L12 HfRh3: calculated and measured properties

Debye temperature. Calculations give 429 K with r2SCANh, 415 K with r2SCAN+rVV10, 444 K with r2SCAN0, 360 K with BLYP, 420 K with DFT-LDA, 391 K with DFT (PBE), 408 K with r2SCAN meta-GGA, 416 K with r2SCAN+D3, 427 K with MS2, 410.4 K with DFT (PBEsol), 382 K with RPBE, 418 K with SCAN, 434 K with PBE0 and 430 K with HSE06 hybrid DFT. Experiment gives 400 K (Cu3Au type, calorimetric, annealed 3 h at 1700 °C, low-temperature specific heat).

Lattice constant a. Calculations give 3.96 Å with B3LYP, 3.893 Å with MS2, 3.904 Å with r2SCANh, 3.864 Å with DFT-LDA, 3.893 Å with DFT (PBEsol), 3.854 Å with HSE06+D3, 3.974 Å with LAK, 3.915 Å with optB86b-vdW, 3.96 Å with BEEF-vdW, 3.946 Å with DFT (PBE), 3.904 Å with HSE06 hybrid DFT, 3.976 Å with rVV10, 3.899 Å with r2SCAN+D3 and 3.904 Å with PBE0. In the lab it is 3.916 Å (Cu3Au type), 3.912 Å (experimental value quoted from earlier work) and 3.911 Å (diffraction).